DFT results

compound, symmetry, system, method, remark, result, experimental value
MgO (magnesium oxide), -, shear strain of +3% between the [001] and [110] directions, HSE06 hybrid DFT, -, calculated smallest direct gap 6.390 eV, unstrained MgO (Fm-3m): band gap = 7.8 eV (direct)
Ag2SiSe3, Imm2, -, HSE06 hybrid DFT, -, calculated band gap 0.57 eV, -
kesterite copper zinc germanium selenide, -, -, HSE06 hybrid DFT, -, energy of formation -0.50 eV per atom, -
NbGa, Cmcm, (010)-plane biaxial strain: -0.5%, HSEsol, -, volume 15.9 Å³ per atom, -
Ba2LaTaO6, C2/m, (001)-plane biaxial strain: -1%, r2SCAN+D3(BJ), -, lowest optical phonon at the zone centre (negative if imaginary) 76.00 cm⁻¹; mean electronic relative permittivity 4.331; long-wavelength refractive index (mean over directions) 2.081, -
Sc2Zn4AlGa3, C222, -, PET-OMat-S (machine-learned potential), -, bulk modulus 78 GPa, -
Ru (ruthenium), -, "+3% [11-20] uniaxial strain, lateral dimensions fixed", HSE06 hybrid DFT, without LO-TO splitting, top optical phonon 249 cm⁻¹, -
ZnInGe, P4/nmm, -, r2SCAN meta-GGA, -, lowest optical phonon at the zone centre (negative if imaginary) -55.94 cm⁻¹, -
BaO4, C2/c, -, HSE12s, -, volume 13.9 Å³ per atom, -
Au2SiS3, Cmc2_1, -, HSE06+D3, -, lattice constant a 12.17 Å; lattice constant b 7.717 Å; lattice constant c 5.963 Å; density 6.146 g/cm³; mean distance to the nearest neighbour 2.189 Å, -
BaMg2As2, I4/mmm, -, r2SCAN meta-GGA, -, shear modulus (Hill average) 23.16 GPa; Young's modulus (Hill average) 59.26 GPa; elastic constant C11 107.8 GPa; elastic constant C12 10.81 GPa; elastic constant C13 23.33 GPa, -
cubic indium nitride, -, at 7.5 GPa, vdW-DF3-opt2, -, volume 15.0 Å³ per atom, InN (P63mc) at ambient pressure: volume = 15.39 Å³/atom (diffraction)